DFT results

Compound & Symmetry & Functional & Result & measured \\
\hline
MnAl2O4 spinel & Fd-3m & BEEF-vdW & unit-cell edge length a 8.293 angstrom & a = 8.271 Å (spinel) \\
Na2Te & Fm-3m & MS2 & unit-cell edge length a 7.250 angstrom & a = 7.31 Å (fluorite, X-ray diffraction) \\
cubic Laves phase Al2Yb & - & vdW-DF-cx & unit-cell edge length a 7.807 angstrom & a = 7.884 Å (powder XRD) \\
GeP4Rb4S12 & C2/c, #15 & r²SCAN & unit-cell edge length a 12.509 angstrom; lattice constant b 8.191 angstrom; c-axis length 23.909 angstrom; β 100.91 ° & - \\
AsS4Tl3 fangite & - & revTPSS & unit-cell edge length a 8.964 angstrom; lattice constant b 10.795 angstrom; c-axis length 9.163 angstrom & a = 8.894, b = 10.855, c = 9.079 Å (diffraction, on the paper's own axes) \\
MnO3Y & P63cm, #185 & vdW-DF2 & unit-cell edge length a 6.244 angstrom; c-axis length 11.692 angstrom & a = 6.139, c = 11.426 Å (single crystal, powder X-ray diffraction of ground crystal) \\
pyrochlore Hf2La2O7 & - & BEEF-vdW & unit-cell edge length a 10.861 angstrom & a = 10.753 Å (pyrochlore, powder, calcined at 1200 °C, synchrotron XRD) \\
cristobalite-type BPO4 & I-4 & AM05 & unit-cell edge length a 4.417 angstrom; c-axis length 6.680 angstrom & a = 4.345, c = 6.641 Å (powder, 295 K, X-ray diffraction) \\
K4Nb2S11 & Pca21, #29 & optB86b-vdW & unit-cell edge length a 13.105 angstrom; lattice constant b 7.411 angstrom; c-axis length 17.822 angstrom & a = 13.107, b = 7.471, c = 17.966 Å (293 K, diffraction, on the paper's own axes) \\
pyrite-type RhSe2 & Pa-3, #205 & LAK & unit-cell edge length a 6.193 angstrom & a = 6.002 Å (pyrite) \\
B1 AsPr & - & optB88-vdW & unit-cell edge length a 6.078 angstrom & a = 6 Å (NaCl type (B1)) \\
DyFeO3 & Pnma, #62 & PBE+D3 & unit-cell edge length a 5.634 angstrom; lattice constant b 7.576 angstrom; c-axis length 5.247 angstrom & a = 5.304, b = 5.598, c = 7.624 Å (orthorhombic perovskite, powder, 300 K, Pbnm setting, x-ray diffraction, on the paper's own axes) \\